MoSSe in P63mc
functional: DFT (LDA)
remark: without LO-TO splitting
highest-frequency Γ mode without LO–TO splitting: 443 cm^-1
lab value: MoSSe (Janus 2H-type monolayer, P3m1): highest zone-centre phonon = 444 cm⁻¹ (monolayer, 10 K, Raman)

Ag-Cu-Sn compound Ag3Cu3Sn2 in Pmm2
functional: SevenNet-l3i5 (machine-learned potential)
remark: without LO-TO splitting
highest-frequency Γ mode without LO–TO splitting: 171 cm^-1

Cu2AuIn in F-43m
functional: DFT-PBEsol
remark: without LO-TO splitting
highest-frequency Γ mode without LO–TO splitting: 167 cm^-1

Na3BrI2 in P-3m1, biaxially strained by +2% in the (0001) plane
functional: DFT-PBE
remark: without LO-TO splitting
highest-frequency Γ mode without LO–TO splitting: 171 cm^-1